First-principles data

Crystal	Space group	System	Functional	Remark	Result	measured
wolframite-type InVO₄	P2/c	hafnium-for-indium substitution, 1 in 4	DFT-HSE06	doubtful	calculated largest gap near EF 1.653 eV	-
KH2N	P21212	neutral N interstitial, 32-atom cell, from the pure elements	DFT-HSE06	doubtful: it includes the strain energy of another functional's geometry	formation energy 1.65 eV	-
Pd4CuNiIn6	I4/mmm	-	r2SCAN-L	doubtful: it includes the strain energy of another functional's geometry	E_form -0.33 eV per atom	-
Li₃BaNb₄O₁₂	Im-3	-	DFT-HSE06	-	density of electronic states g(E) within roughly 0.4 eV on either side of the Fermi level 0.126 states/eV per atom	-
Pb₂SSe	Fmmm	-	r2SCAN+rVV10	doubtful	directional harmonic mean hole mass ⟨1/mh*⟩⁻¹ 0.139 m₀	-
stannite-type Cu₂HgSnS₄	-	lithium-for-mercury substitution, 1 in 4	PET-OMAD-S (machine-learned potential)	-	substitution energy -1.91 eV	-
Sc6N5	C2/m	-	SevenNet-l3i5 (machine-learned potential)	-	Hill shear modulus 101.2 GPa; Hill Young's modulus EH 251.2 GPa; Poisson's ratio (Voigt–Reuss–Hill average) 0.241; polycrystalline longitudinal sound velocity 8.612 km s⁻¹; transverse wave speed cT in a polycrystalline solid 5.029 km s⁻¹; θD from elastic constants 709.5 K	-
Ca₂Mg₃La	P4/mmm	neutral magnesium on the lanthanum site, 72-atom cell, from the pure elements	r2SCAN+D3(BJ)	-	formation energy 0.36 eV	-
Hf₄C₃	R-3m	(11-20) facet, 4.9 Å film	DFT-HSE06	-	E_vac − EF 3.30 eV	-
TiW₂NbO₈	Cmm2	-	BEEF-vdW	-	density of electronic states g(E) within roughly 0.4 eV on either side of the Fermi level 0.348 states/eV per atom	-
Ru₄BeSn₇	Cm	middle pair	SevenNet-l3i5 (machine-learned potential)	-	pair interaction energy E_int (negative values indicate attraction) 0.011 eV	-
NiAs-type AuSn	-	-	DFT-PBEsol	-	V/N 22.6 Å³ per atom	volume 22.35 Å³/atom (diffraction)